crystal & space group & system & method & remark & result & expt. \\
\hline
ordered In0.5Ga0.5N & R-3m & 4 GPa & optB88-vdW & - & theoretical band gap 0.24 eV & In0.5Ga0.5N (alloy, wurtzite, P63mc): band gap = 1.75 eV (film, 295 K, optical absorption) \\
LiInPBr & R3m & - & PBE+D3(BJ) & - & electron effective mass 0.43 m_e & - \\
1T-TiSe2 & - & (0001) in-plane biaxial strain of +2% & rev-vdW-DF2 & - & mean Fermi velocity 3.271 10⁵ m/s; energy relative to the unstrained cell 6.641 meV/atom; mean in-plane stress, positive in tension 2.581 GPa & - \\
Ge2SSe & - & sheet & DFT (PBE) & doubtful & electron effective mass 0.31 m_e & - \\
monoclinic InSe & C2/m & - & GW (G₀W₀@LDA) & - & theoretical band gap 1.46 eV & InSe (phase not stated): band gap = 1.3 eV (300 K) \\
Mn5C2 & C2/c & (001) in-plane biaxial strain of +1.5% & MACE-MPA-0 (machine-learned potential) & - & volume 9.2 Å³/atom & unstrained Mn5C2 (C2/c): volume = 9.66 Å³/atom (298 K, diffraction) \\
ordered AlP0.75As0.25 & Cm & - & PET-OMat-S (machine-learned potential) & - & lowest optical phonon at the zone centre (negative if imaginary) 85.91 cm⁻¹ & - \\
Tl2SbBi & P4/mmm & at 6 GPa & vdW-DF2 & doubtful & density of states at the Fermi level 0.521 states/eV per atom; mean Fermi velocity 6.493 10⁵ m/s & - \\
Li3Al2NiO6 & C2/m & - & LDA+U & - & magnetic moment 0.08 μB/atom & - \\
TaNbCN & P3m1 & -1.2% uniaxial strain along [0001] & SCAN & - & theoretical band gap 0.00 eV & - \\
Ti6VSiC4 & P-6m2 & (10-10) in-plane biaxial strain of +3% & WC & doubtful: the run may have ended in a false, metastable or unconverged electronic or spin state & density of states within about 0.4 eV of the Fermi level 0.551 states/eV per atom; largest spin moment on one atom 0.000 μB & - \\
PdNi7Ge7Si & Pm & - & SevenNet-l3i5 (machine-learned potential) & - & formation energy -0.35 eV/atom & - \\
Sc5In2N7 & C2/m & - & DFT (PBE) & doubtful: it includes the strain energy of another functional's geometry & formation energy -1.23 eV/atom & - \\
ordered Sc0.5Al0.5N & R-3m & - & MACE-MPA-0 (machine-learned potential) & - & volume 10.0 Å³/atom & - \\
Pd5InAs & P4/mmm & (001) in-plane biaxial strain of +3% & LAK & - & theoretical band gap 0.00 eV & - \\
I-AuBr & I41/amd & (001) in-plane biaxial strain of +3% & PBE+D3(BJ) & - & theoretical band gap 1.72 eV & - \\
In2GaP3 & Imm2 & - & DFT (LDA) & - & formation energy -0.28 eV/atom & - \\
ordered Mg0.25Zn0.75S & P3m1 & (0001) in-plane biaxial strain of -0.75% & PET-OMat-S (machine-learned potential) & without LO-TO splitting & highest zone-center phonon 385 cm-1 & - \\
NbMoN2 & P-6m2 & - & MACE-MPA-0 (machine-learned potential) & - & volume 10.6 Å³/atom & - \\
W5Mo2 & Fmmm & - & EAM (force field) & - & lowest optical phonon at the zone centre (negative if imaginary) 57.04 cm⁻¹ & - \\
HfZrS3Se & P3m1 & +1% strain applied along the [0001] axis & PBE+D3(BJ) & - & lowest optical phonon at the zone centre (negative if imaginary) 25.76 cm⁻¹ & - \\
face-centered cubic Au & - & - & DFT (LDA) & - & bulk modulus 196 GPa & bulk modulus = 180 GPa (fcc) \\
ordered InSe0.5S0.5 & - & 2D sheet, under an in-plane biaxial strain of +1.2% & DFT (PBE) & doubtful & ionization potential 6.32 eV & - \\
BiSbTe3 & - & 2D sheet & PBEsol+D3 & doubtful & ionization potential 5.15 eV & - \\
HgMg2S2Se & P3m1 & - & DFT (PBEsol) & - & electron effective mass 0.13 m_e & - \\
ordered GeS0.25Se0.75 & P21 & -2.4% strain applied along the [010] axis & rev-vdW-DF2 & - & volume 22.6 Å³/atom & - \\
YTaAg2Cu8 & R3m & (0001) in-plane biaxial strain of +2% & DFT (PBE) & - & density of states within about 0.4 eV of the Fermi level 0.466 states/eV per atom; energy relative to the unstrained cell 8.066 meV/atom; mean in-plane stress, positive in tension 4.329 GPa & - \\
In2AuSb3 & P-3m1 & - & DFT (PBEsol) & - & density 8.438 g/cm³; mean distance to the nearest neighbour 2.886 Å; lattice constant a 4.213 Å; lattice constant c 10.14 Å; mean distance from the Au site to its 6 nearest neighbours 2.794 Å & - \\
LuMn6Sn4Ge2 & P6/mmm & - & DFT (PBE) & - & magnetic moment 0.93 μB/atom & - \\
Ni2CoPtAl4 & P4/mmm & - & WC & doubtful: it includes the strain energy of another functional's geometry & formation energy -0.71 eV/atom & - \\
W2MoO9 & Cmmm & (010) in-plane biaxial strain of +1% & vdW-DF-cx & - & energy relative to the unstrained cell 4.440 meV/atom; mean in-plane stress, positive in tension 4.603 GPa & - \\
GeSi2C2Sn & Cm & -1.5% biaxial strain in the (100) plane & DFT (PBE) & - & density of states within about 0.2 eV of the Fermi level 0.110 states/eV per atom; energy relative to the unstrained cell 5.987 meV/atom; mean in-plane stress, positive in tension -4.034 GPa & - \\